First-principles data

At the r²SCAN+rVV10 level, Ru<sub>2</sub>Y<sub>5</sub> (C2/c, monoclinic) shows a ρ of 5.97 g cm⁻³, an E<sub>compound</sub> − E<sub>competing</sub> phases of -7 meV/atom, a cohesive energy of the solid of 5.32 eV per atom and a DOS at the Fermi level of 0.76 per eV per atom.

According to r²SCAN, WCu<sub>6</sub>SiSe<sub>8</sub> (F-43m, cubic) has a magnetic moment of 0.00 μ_B/atom.

According to HSE, BiRbO<sub>2</sub> (C2/c, monoclinic) has a computed smallest direct band-gap energy E<sub>g</sub>,dir of 3.18 eV and a ρ of 6.14 g cm⁻³.

At the r²SCAN+D4 level, HI (P-4) shows an enthalpy of formation of 0.02 eV per atom.

At the r²SCAN level, RhCsGe (P4/nmm, tetragonal) shows a r2SCAN resistivity of a square wire of width 8 nm at 300 K of 97.4 μΩ-cm.

At the isotropic Eliashberg theory in PBEsol level, AgCuPd<sub>2</sub>H<sub>2</sub> (Cmmm, orthorhombic) shows a superconducting T<sub>c</sub> within the isotropic approximation to Eliashberg theory of 0.1 K.

At the r²SCAN, of the electrons alone level, GaAuO<sub>3</sub> (Pmma, orthorhombic) shows a linear birefringence of 0.729 and an index of refraction of 2.362.

At the r²SCAN+rVV10 level, Cu<sub>4</sub>KP<sub>2</sub> (R-3m, rhombohedral) shows a spin polarization of the current (negative for minority spin) of 0.0 %, a √⟨v_F²⟩ of 6.77 10⁵ m/s, a minimum directional plasma frequency of 0.25 eV, a resistivity–mean free path product of 21.1 10⁻¹⁶ Ω m², a ρ<sub>0λ</sub> along the optimal transport axis of 14.1 10⁻¹⁶ Ω m² and a largest principal plasma frequency of 5.02 eV.

According to r²SCAN, NaCl-type stannous telluride has an enthalpy of formation of -0.26 eV per atom. When SnTe (Fm-3m) is measured, the formation enthalpy is -60.67 kJ/mol (298 K, mass spectrometry of the vapour).

According to r²SCAN+rVV10, Tl5Se2Br (I4/mcm) has a ρ of 8.71 g cm⁻³, an E<sub>compound</sub> − E<sub>competing</sub> phases of -13 meV/atom and a cohesive energy of the solid of 2.90 eV per atom.

At the PBEsol with the coupling to phonons level, Ga<sub>3</sub>InZn (I4mm, tetragonal) shows a linear specific heat coefficient of 7.77 mJ/(mol K²).

According to HSE, Y<sub>2</sub>SrSe<sub>4</sub> (P2/m, monoclinic) has a computed smallest direct band-gap energy E<sub>g</sub>,dir of 2.05 eV.

At the r²SCAN level, CuScO2 (P2/c) (remark: without LO-TO splitting) shows a top zone-centre optical mode of 638 cm-1.

According to r²SCAN, GaAuMg (Pnma, orthorhombic) has a hyperbolic window width ΔE of 0.00 eV, a chroma of 5, a color coordinate L* of 80, an a* of 2, a b* (yellowness/blueness) of -4 and a lowest plasma energy ħω_p over all polarisations of 5.60 eV.

According to r²SCAN, BiRhCa (F-43m, cubic) has an enthalpy of formation of -0.52 eV per atom.

According to r²SCAN, potassium cuprate(III) (KCuO<sub>2</sub>) (Cmcm, orthorhombic) has a magnetic moment of 0.00 μ_B/atom.